DFT results

## Rh3B (P6322)
r²SCAN results
volume: 12.5 Å³/atom

## Nd3(OH)9·4H2O (P21/m)
r2SCAN+rVV10 results
volume: 8.4 Å³/atom

## LiRu4B4 (No. 86), no spin
r²SCAN results
volume: 11.8 Å³/atom

## Sr2FeRuO6 (I4/m)
GGA-PBE results
volume: 12.3 Å³/atom

## ZIS (ZnIn2S4) (No. 12)
GGA-PBE results
volume: 21.4 Å³/atom
experimental value: ZnIn2S4 (R3m): volume 22.90 Å³/atom (diffraction)

## hollandite titania (No. 87)
r2SCANh results
volume: 12.7 Å³/atom
experimental value: TiO2 (P42/mnm): volume 10.39 Å³/atom (diffraction)

## Li7TlBi2Te (No. 107)
r²SCAN results
volume: 21.9 Å³/atom

## NiMn2Cl6 (No. 2)
r2SCAN+U results
volume: 21.6 Å³/atom

## thiospinel CuIr2S4 (Fd-3m)
r²SCAN results
volume: 17.1 Å³/atom
experimental value: volume 17.05 Å³/atom (295 K, diffraction)

## Pt4Al (I4/m)
GGA-PBE results
volume: 15.3 Å³/atom

## GdTiN2 (No. 166)
GGA-PBE results
volume: 12.1 Å³/atom

## TcMnBe2 (No. 129)
GGA-PBE results
volume: 10.7 Å³/atom

## Ca3La2Sb4 (P63/mcm)
r2SCAN+rVV10 results
volume: 33.1 Å³/atom

## NaCrTe (No. 129)
r²SCAN results
volume: 24.6 Å³/atom

## BaCuSeF (No. 129)
r2SCANh results
volume: 20.4 Å³/atom

## MnFeCo3 (No. 107)
r²SCAN results
volume: 11.6 Å³/atom

## PbBiO2Cl (No. 65)
r2SCAN+rVV10 results
volume: 19.3 Å³/atom
experimental value: PbBiO2Cl (Cmcm): volume 19.49 Å³/atom (diffraction)

## NaFeO2 (I-4)
r2SCAN+U results
volume: 13.6 Å³/atom
experimental value: NaFeO2 (Pna21): volume 13.60 Å³/atom (diffraction)

## lithium chromate (Li2CrO4) (No. 68), no spin
r2SCAN+rVV10 results
volume: 10.8 Å³/atom
experimental value: Li2CrO4 (R-3): volume 12.68 Å³/atom (diffraction)

## HfCoB4 (No. 65)
r²SCAN results
volume: 8.6 Å³/atom

## BaHgO2 (R-3m)
HSE results
volume: 23.9 Å³/atom
experimental value: BaHgO2 (P6322): volume 20.59 Å³/atom (diffraction)

## VMoCl6 (P-62m)
r2SCAN+U+rVV10 results
volume: 24.7 Å³/atom

## CsK2Bi (No. 225)
HSEsol results
volume: 40.8 Å³/atom

## Ca4LaPt2 (No. 15)
GGA-PBE results
volume: 30.4 Å³/atom

## Ba2(BO3)(NO3) (No. 59)
r²SCAN results
volume: 13.5 Å³/atom

## LiGa2Br6Cl (No. 4)
r2SCAN+rVV10 results
volume: 33.2 Å³/atom

## Mn7WO12 (No. 204)
r²SCAN results
volume: 10.1 Å³/atom

## Cs2Co2O5 (No. 166)
HSE results
volume: 19.5 Å³/atom

## ferrous sulfide (FeS) (No. 136)
r²SCAN results
volume: 18.8 Å³/atom
experimental value: FeS (P-62c): volume 15.10 Å³/atom (diffraction)

## AgSr2AuO4 (No. 12)
HSE results
volume: 15.7 Å³/atom

## Th2(CN2)N2 (P-1), no spin
r²SCAN results
volume: 15.3 Å³/atom

## Li2CuAs (No. 216)
HSE results
volume: 13.2 Å³/atom